DFT results

| Crystal | Space group | Case | Method | Result | experimental value |
|---|---|---|---|---|---|
| MnFeAl2 | P4/mmm | -0.5% uniaxial strain along [100] | optB86b-vdW | calculated energy band gap 0.00 eV | - |
| BiSbSeTe2 | - | 2D form, under an in-plane biaxial strain of -3% | r²SCAN+D3(BJ) | average electron effective mass 0.12 m0 | - |
| WMoNi6 | No. 187 | - | MACE-MPA-0 (machine-learned potential) | G_Hill 88.46 GPa; E_VRH 232.7 GPa; C11 330.1 GPa; C12 145.9 GPa; C13 140.5 GPa; C33 374.8 GPa | - |
| BiVC2 | P63mc | +2.4% biaxial strain in the (0001) plane | PBE+D3(BJ) | unit-cell parameter a 3.429 Å; lattice parameter c 13.23 Å; ρ_calc 6.998 g cm⁻³; average nearest-neighbor distance 2.029 Å; distance from carbon to the closest atom in its first coordination shell 1.904 Å; longest center-to-vertex distance in the C coordination polyhedron 2.005 Å | - |
| Sn3SiO8 | No. 47 | - | DFT-PBEsol | atomic volume 11.2 Å3/atom | - |
| CdZnS2 | R3m | - | DFT-PBE | atomic volume 23.0 Å3/atom | - |
| PtPdTe2Se2 | Pm | - | DFT-PBEsol | D(E) averaged from about 0.2 eV below to about 0.2 eV above EF 0.422 states/eV per atom | - |
| Sc4AlN5 | No. 12 | - | PET-MAD-S 1.6+D3(BJ) (machine-learned potential) | ΔEf -2.10 eV/atom | - |
| rock-salt HfN | - | biaxially strained by -1.6% in the (001) plane | revPBE | atomic volume 11.6 Å3/atom | unstrained HfN (Fm-3m): volume 11.53 Å³/atom (diffraction) |
| Hf3TiO8 | No. 38 | in the Hf3ZrO8 lattice | DFT-PBEsol | softest optical mode frequency at q = 0 (negative if unstable) -167.3 cm-1; mean clamped-ion dielectric constant 5.870 | - |
| CsLi2Sb | No. 225 | - | PBE+D4 | hole eff. mass (directional harmonic avg.) 0.209 m0; C11 60.55 GPa; C12 3.90 GPa; C44 -11.20 GPa | - |
| IrPd2NiGe2 | No. 115 | - | DFT-PBE | atomic volume 14.9 Å3/atom | - |
| ScInSe2Te | - | 2D form | hybrid DFT (HSE06) | calculated minimum direct energy gap 1.519 eV | - |
| ZrCo6Ge6 | No. 191 | biaxially strained by +1% in the (0001) plane | DFT-PBEsol | calculated energy band gap 0.00 eV | - |
| Mg2PbSbBr3 | P4/mmm | at 1 GPa | DFT (LDA) | unit-cell parameter a 5.728 Å; lattice parameter c 5.900 Å; ρ_calc 5.296 g cm⁻³; average nearest-neighbor distance 2.864 Å; distance from magnesium to the closest atom in its first coordination shell 2.864 Å; longest center-to-vertex distance in the Mg coordination polyhedron 2.950 Å | - |
| Zr4Al3C6 | P63/mmc | +1.5% uniaxial strain along [0001] | DFT-PBEsol | atomic volume 12.2 Å3/atom | - |